Calculated properties

With PET-MAD-S 1.6+D3(BJ) (machine-learned potential), we obtain for In<sub>3</sub>SSe<sub>2</sub> (No. 8) (remark: without LO-TO splitting) a maximum zone-center phonon frequency (no LO-TO splitting) of 299 cm-1.

With DFT (PBE), we obtain for ordered Ba<sub>0.5</sub>Sr<sub>0.5</sub> (No. 221) a density of 3.169 g/cm^3, an avg. NN distance r<sub>NN</sub> of 4.246 Å, an avg. distance from Sr to its 8 NNs of 4.246 Å and an avg. distance from Ba to its 8 NNs of 4.246 Å.

Calculations on TaP (I41md) with DFT (PBEsol) yield a Γ-point frequency of the computational cell's topmost phonon branch of 417.3 cm-1.

With r²SCAN+rVV10, we obtain for a (111) surface slab of W (about 7 Å thick) an electronic DOS in a window of about ±0.2 eV centered on the Fermi energy of 0.896 states/eV per atom.

With DFT (PBEsol), we obtain for a neutral oxygen-site vacancy (next to 1 Ge, 1 Hf and 1 Ti) in GeHfO<sub>8</sub>Ti<sub>2</sub> (No. 21) (36-atom cell, from the pure elements) an E<sub>form</sub> of 4.45 eV.

Calculations on the (100) surface plane of Li<sub>2</sub>MgO<sub>4</sub>Zr (No. 119) (8.4 Å film) with r2SCAN meta-GGA yield a surface energy γ of 1.00 J m-2.

Calculations on the (110) surface plane of H<sub>6</sub>Na<sub>2</sub>Pt (No. 225) (5.1 Å film) with DFT-LDA (remark: doubtful: it includes the strain energy of another functional's geometry) yield a surface energy γ of 0.32 J m-2.

With DFT (PBEsol), we obtain for ordered Ga<sub>0.5</sub>Al<sub>0.5</sub>As<sub>0.5</sub>Sb<sub>0.5</sub> (No. 156) a ΔH<sub>f</sub> of -0.17 eV per atom.

Measurements on Se2Sn (trigonal, P-3m1) find a density of 6.01 g/cm³. Calculations on Se<sub>2</sub>Sn (No. 43) with DFT (PBEsol) yield a cell length a of 8.206 Å, a unit-cell parameter b of 8.233 Å, a c lattice constant of 10.75 Å, a density of 5.059 g/cm^3, an avg. NN distance r<sub>NN</sub> of 2.552 Å and an avg. distance from Se to its 2 NNs of 2.552 Å.

Calculations on an ultrathin sheet of BrIPb (No. 156) (4 layers) with SCAN (remark: doubtful) yield a valence band maximum below the vacuum level of 7.14 eV.

With HSEsol, we obtain for the (0001) surface plane of 4H-Ge (19.7 Å film, hydrogen-capped) a theoretical minimum direct energy gap of 0.720 eV.

With rev-vdW-DF2, we obtain for a gallium dopant on a molybdenum site in MoS<sub>2</sub>TaTe<sub>2</sub> (No. 187) (1 in 4) an electronic DOS in a window of about ±0.4 eV centered on the Fermi energy of 0.710 states/eV per atom.

With DFT-LDA, we obtain for a copper dopant on a potassium site in ordered Rb<sub>0.5</sub>K<sub>0.5</sub>Cl (No. 123) (1 in 8) a cell length a of 4.408 Å, a c lattice constant of 6.214 Å, an average distance from the dopant site to its 6 nearest neighbors of 2.882 Å and a volume change per atom of -1.082 %.

Calculations on AuGa (No. 62) with RPBE (remark: doubtful: it includes the strain energy of another functional's geometry) yield a ΔH<sub>f</sub> of -0.24 eV per atom.

In the lab, AuCu (P4/mmm) shows a formation enthalpy of -18 kJ/mol (at 320 K, by liquid tin solution calorimetry). Calculations on L10 AuCu (No. 123) with DFT (PBEsol) yield a ΔH<sub>f</sub> of -0.06 eV per atom.

Calculations on the (001) surface plane of cubic CZr (14.0 Å film) with r²SCAN+rVV10 yield an electronic DOS in a window of about ±0.2 eV centered on the Fermi energy of 0.148 states/eV per atom.

Calculations on the (11-20) surface plane of ordered Sn<sub>0.5</sub>Ge<sub>0.5</sub> (No. 156) (4.3 Å film, hydrogen-capped) with DFT (PBEsol) yield a valence band maximum below the vacuum level of 4.94 eV.

With PET-OMat-S (machine-learned potential), we obtain for a gold dopant on a zinc site in BeSe<sub>2</sub>Zn (No. 122) (1 in 8) a substitution energy E<sub>sub</sub> of 1.86 eV.

As measured, Hf0.5Ti0.5O2 (orthorhombic, Pbcn) has an optical gap of 3.42 eV (film, annealed, indirect allowed transition, XPS Hf:Ti 0.38:0.62, optical absorption). Calculations on ordered Hf<sub>0.5</sub>Ti<sub>0.5</sub>O<sub>2</sub> (No. 109) with HSEsol yield a theoretical band gap E<sub>g</sub> of 3.89 eV.

With PET-MAD-S 1.6 (machine-learned potential), we obtain for Pb3SSeTe (P3m1) a lowest ω<sub>opt</sub>(Γ) (< 0 if imaginary) of 35.07 cm-1.

Calculations on Cu2ZnSnSeS3 (P1) with DFT (PBEsol) yield an alloy formation enthalpy from the I-4 parent compounds Cu<sub>2</sub>ZnSnS<sub>4</sub> and Cu<sub>2</sub>ZnSnSe<sub>4</sub> of 3.082 meV atom⁻¹.

Experiment gives ClNa (Fm-3m) an electron affinity of 0.5 eV (single crystal, from Ag vacuum threshold minus Ag contact barrier, internal photoemission threshold). Calculations on the (001) surface plane of B1 ClNa (14.0 Å film) with DFT (PBEsol) yield an E<sub>vac</sub> − E<sub>CBM</sub> of 1.68 eV.

Calculations on AlAsB<sub>2</sub>Sb<sub>2</sub> (No. 156) with mBJ yield a theoretical largest gap near E<sub>F</sub> of 1.214 eV and a theoretical energy gap between occupied and unoccupied states of 1.214 eV.

Calculations on a neutral lithium antisite on the lead site in Li<sub>2</sub>MgPb (No. 194) (24-atom cell) with PBE+D3 (remark: doubtful: the moment doesn't fit the electron count, so bands are partly filled on this k-mesh) yield a total magnetic moment per cell of 1.491 Bohr magnetons and a largest local magnetic moment (spin contribution) of 0.270 Bohr magnetons.